tetragonal TlInTe2 (I4/mcm); hybrid DFT (HSE06); calculated smallest valence-to-conduction band separation at the same k-point 1.21 eV; calculated band gap with SOC 0.98 eV; D_calc 7.01 g/cc; E_compound − E_competing phases -69 meV atom⁻¹ [experiment: band gap 0.86 eV (indirect)]
Li2VF6 (C2/m, No. 12); DFT (r2SCAN); calculated smallest valence-to-conduction band separation at the same k-point 0.72 eV
GaAlO3 (R3c, No. 161); hybrid DFT (HSE06); calculated smallest valence-to-conduction band separation at the same k-point 5.97 eV; calculated band gap with SOC 5.87 eV [experiment: GaAlO3 (alloy, R-3c): band gap 6.45 eV (film, XPS energy-loss onset)]
LiAg5Br6 (P3m1); hybrid DFT (HSE06); calculated smallest valence-to-conduction band separation at the same k-point 2.29 eV
m-MgB12C2; hybrid DFT (HSE06); calculated smallest valence-to-conduction band separation at the same k-point 3.47 eV
SrCuZnGaS4 (P31, No. 144); hybrid DFT (HSE06); calculated smallest valence-to-conduction band separation at the same k-point 2.88 eV
ScSbO3 (Pnma, No. 62); HSE06+D3; calculated smallest valence-to-conduction band separation at the same k-point 3.33 eV; calculated band gap with SOC 2.89 eV; D_calc 5.46 g/cc; E_compound − E_competing phases 132 meV atom⁻¹
W2O3(PO4)2 (P42/m, No. 84); hybrid DFT (HSE06); calculated smallest valence-to-conduction band separation at the same k-point 4.18 eV
CaYCuHgO4 (P2/m, No. 10); hybrid DFT (HSE06); calculated smallest valence-to-conduction band separation at the same k-point 2.92 eV; D_calc 5.84 g/cc; E_compound − E_competing phases 13 meV atom⁻¹
NaCdAlF6 (P6322, No. 182); hybrid DFT (HSE06); calculated smallest valence-to-conduction band separation at the same k-point 7.39 eV
Y3SbO6 (C2/c, No. 15); hybrid DFT (HSE06); calculated smallest valence-to-conduction band separation at the same k-point 3.48 eV; D_calc 5.33 g/cc
Ga2Se5 (C2); hybrid DFT (HSE06); calculated smallest valence-to-conduction band separation at the same k-point 2.43 eV; calculated band gap with SOC 2.09 eV
gallium telluride (P-3m1, No. 164); hybrid DFT (HSE06); calculated smallest valence-to-conduction band separation at the same k-point 1.36 eV; calculated band gap with SOC 1.17 eV [experiment: GaTe (C2/m): band gap 1.69 eV; GaTe (P63/mmc): smallest direct gap 1.45 eV (film, optical transmission)]
Zr2GeSeS4 (Pnma, No. 62); hybrid DFT (HSE06); calculated smallest valence-to-conduction band separation at the same k-point 1.02 eV; calculated band gap with SOC 0.89 eV
Cu2BeSiTe4 (I-42m, No. 121); HSEsol; calculated smallest valence-to-conduction band separation at the same k-point 1.11 eV; D_calc 5.72 g/cc; E_compound − E_competing phases 16 meV atom⁻¹
Cd3S2BrCl (P213); hybrid DFT (HSE06); calculated smallest valence-to-conduction band separation at the same k-point 3.37 eV; calculated band gap with SOC 3.26 eV
In2Ti2O7 (C2/m, No. 12); hybrid DFT (HSE06); calculated smallest valence-to-conduction band separation at the same k-point 4.86 eV; calculated band gap with SOC 4.86 eV
Li2CdGeO4 (Pc, No. 7); hybrid DFT (HSE06); calculated smallest valence-to-conduction band separation at the same k-point 4.19 eV
SrMgSbF (R-3m); hybrid DFT (HSE06); calculated smallest valence-to-conduction band separation at the same k-point 1.99 eV
RaCN2 (I4/mcm, No. 140); r2SCAN+rVV10; calculated smallest valence-to-conduction band separation at the same k-point 3.07 eV
Ac2InO2 (I4/mmm, No. 139); DFT (r2SCAN); calculated smallest valence-to-conduction band separation at the same k-point 0.49 eV
Sr2ZrMoO6 (P21/c, No. 14); hybrid DFT (HSE06); calculated smallest valence-to-conduction band separation at the same k-point 1.64 eV
lithium metasilicate (Cmc21, No. 36); hybrid DFT (HSE06); calculated smallest valence-to-conduction band separation at the same k-point 7.49 eV; D_calc 2.54 g/cc; E_compound − E_competing phases -38 meV atom⁻¹ [experiment: density 2.52 g/cm³]
diaspore (aluminum oxyhydroxide); hybrid DFT (HSE06); calculated smallest valence-to-conduction band separation at the same k-point 7.63 eV
Bi5GaSi6O21 (P1, No. 1); B3LYP; calculated smallest valence-to-conduction band separation at the same k-point 5.01 eV; D_calc 5.67 g/cc; E_compound − E_competing phases 89 meV atom⁻¹
luzonite-type In0.25Ga0.75N; hybrid DFT (HSE06); calculated smallest valence-to-conduction band separation at the same k-point 2.14 eV [experiment: In0.25Ga0.75N (alloy, wurtzite, P63mc): band gap 2.71 eV (film, spectroscopic ellipsometry)]
Sc2Te3 (R-3m); hybrid DFT (HSE06); calculated smallest valence-to-conduction band separation at the same k-point 1.96 eV; calculated band gap with SOC 0.89 eV
BaGe2 (Pnma); hybrid DFT (HSE06); calculated smallest valence-to-conduction band separation at the same k-point 1.11 eV; calculated band gap with SOC 0.99 eV [experiment: band gap 1.0 eV (orthorhombic)]
ZrSbPS2 (R3m); hybrid DFT (HSE06); calculated smallest valence-to-conduction band separation at the same k-point 0.76 eV; calculated band gap with SOC 0.06 eV
Ba3Si2O7 (P21/c, No. 14); hybrid DFT (HSE06); calculated smallest valence-to-conduction band separation at the same k-point 5.73 eV
YSc3C3 (P213, No. 198); hybrid DFT (HSE06); calculated smallest valence-to-conduction band separation at the same k-point 1.16 eV; calculated band gap with SOC 1.15 eV
ordered Li3Sb0.5As0.5 (I41/amd, No. 141); DFT (r2SCAN); calculated smallest valence-to-conduction band separation at the same k-point 1.38 eV